First-principles data

Formula	Symmetry	System	Method	Computed band gap [eV]	observed
In3GaP2As2	Amm2	-	DFT-HSE06	0.84	-
CrAu5	Cmmm	-2.4% uniaxial strain along [010]	DFT-r2SCAN	0.00	-
orthorhombic KAlO2	-	+1.6% biaxial strain in the (001) plane, other dimensions held	DFT-r2SCAN	4.67	-
ordered SnS0.5Se1.5	C2/m	C2/m order with 39% unlike pairs	HSE06+D3(BJ)	2.41	-
InAl2GaAs2Bi2	Cm	on the lattice of InAl2GaAs2Sb2	DFT-HSE06	0.45	-
Nb3Au	Pm-3n	-	PBEsol+DMFT	0.00	band gap 0 eV (a metal, no gap)
Pt2Ge3Se5	R-3m	-	AM05	0.00	-
La3CeCu2O8	Amm2	at 6 GPa	DFT-HSE06	0.00	-